Task: estimate the r2SCAN+U result for RbFeO2 (Ima2).
Answer: max. atomic moment 3.67 μ_B, spontaneous magnetization 0.00 T and energy by which FM order is favored over the best competing order -338 meV per magnetic atom
In experiments on RbFeO2 (Pbca), the ordered moment is 3.925 μB (for Fe, neutron powder diffraction).

Q: What does r2SCAN meta-GGA give for MgZrF6 (Fm-3m)?
A: The Debye velocity vD is 3.81 km s⁻¹, the maximum speed of sound in any direction is 8.21 km s⁻¹, the slowest speed of sound in any crystal direction is 2.64 km s⁻¹, the polycrystalline acoustic impedance is 20.1 MRayl and the minimum lattice thermal conductivity at 300 K (Cahill model) is 1.04 W/(m·K).

Q: What does r2SCAN meta-GGA give for CuFe2O4 (R3m)?
A: The max. atomic moment is 3.84 μ_B, the spontaneous magnetization is 0.96 T, the magnitude of the spin polarization at the Fermi level is 67 % and the energy by which FM order is favored over the best competing order is -129 meV per magnetic atom.
As measured, CuFe2O4 (tetragonal spinel, I41/amd) has a saturation magnetisation of 0.17 T (298 K, slow cooled).

Q: What does DFT (PBE) give for LiBaNbSe4 (I-4)?
A: The ρ is 4.22 g/cm3, the energy above the convex hull of competing phases is 34 meV per atom and the cohesive energy is 4.21 eV/atom.

Q: What does r2SCAN meta-GGA give for Gd2RuH6 (Fm-3m)?
A: The formation energy per atom is -0.6 eV/atom.

Q: What does r2SCAN+rVV10 give for NaSrBi (P-62m)?
A: The ρ is 5.36 g/cm3, the energy above the convex hull of competing phases is -82 meV per atom and the cohesive energy is 2.79 eV/atom.

Task: estimate the HSEsol result for Tl2Te3 (C2/c).
Answer: formation energy per atom -0.2 eV/atom
In the lab, it shows a formation enthalpy of -90.2 kJ/mol (at 298 K, by electromotive force measurements).

Q: What does r2SCAN+U give for AgMnF3 (Pm-3m)?
A: The max. atomic moment is 4.19 μ_B, the spontaneous magnetization is 0.00 T and the energy by which FM order is favored over the best competing order is -20 meV per magnetic atom.

Task: estimate the DFT (PBE) result for CeOs4B4 (P4_2/nmc).
Answer: magnetization M 0.0 Bohr magnetons per atom

Q: What does r2SCAN meta-GGA give for NbRh2B2 (Cc)?
A: The ρ is 9.41 g/cm3, the energy above the convex hull of competing phases is -8 meV per atom, the cohesive energy is 6.55 eV/atom and the N(EF) is 0.36 per eV per atom.

Task: estimate the r2SCAN+rVV10 result for RbAu4InS4 (F222).
Answer: ρ 7.38 g/cm3, cohesive energy 3.45 eV/atom and N(EF) 0.061 per eV per atom

Q: What does r2SCAN meta-GGA give for CsCl-type ScCo?
A: The magnetization M is 0.0 Bohr magnetons per atom.